Task: estimate the HSE12 result for epsilon-Bi2O3 (under biaxial strain of -3.6% in the (001) plane, other dimensions fixed).
Answer: theoretical Eg^dir 3.261 eV
Measurements on unstrained Bi2O3 (β, tetragonal, P-421c) find a band gap of 2.58 eV.

Task: estimate the mBJ result for Y2Sr2O2S3 (C2/m).
Answer: theoretical Eg^dir 3.287 eV

Q: What does GW (G0W0@r²SCAN) give for TaHfAlO6 (P42nm)?
A: The theoretical Eg^dir is 4.625 eV.

Task: estimate the DFT-HSE06 result for ordered Sn0.5Si0.375Ge0.125 (P3m1) (under biaxial strain of +1.5% in the (0001) plane).
Answer: theoretical Eg^dir 0.572 eV, energy difference ΔE with respect to the unstrained lattice 5.658 meV per atom and mean in-plane stress (negative in compression) 2.237 GPa

Task: estimate the DFT-HSE06 result for ZnMg5Se3Te3 (P3m1).
Answer: theoretical Eg^dir 2.542 eV

Task: estimate the evGW@r²SCAN result for β-Li3PO4 (-3% uniaxial deformation along [100]).
Answer: theoretical Eg^dir 10.30 eV
Experimentally, unstrained Li3PO4 (γ, Pnma) has a band gap of 8.0 eV (single crystal).

Q: What does HSEsol give for Hg2Zn4SeTe5 (P3m1)?
A: The theoretical Eg^dir is 0.415 eV.

Q: What does DFT-HSE06 give for Ge5Si4C (Imm2) (under biaxial strain of +3% in the (001) plane) (remark: doubtful)?
A: The theoretical Eg^dir is 0.281 eV.

Task: estimate the DD-r²SCANH result for CO2 (P42/mnm).
Answer: theoretical Eg^dir 12.33 eV

Task: estimate the revTPSS result for BiMgBaF (P4/nmm).
Answer: theoretical Eg^dir 0.918 eV
Experiment gives it a band gap of 0.9 eV (LaOAgS-type (1111) tetragonal, powder, diffuse reflectance).

Task: estimate the GW (G0W0@r²SCAN) result for Sr3Sb2O8 (R-3m) (under biaxial strain of +2% in the (0001) plane, other dimensions fixed).
Answer: theoretical Eg^dir 5.002 eV

Q: What does AM05 give for AlGaInScAs4 (Pm)?
A: The theoretical Eg^dir is 0.696 eV.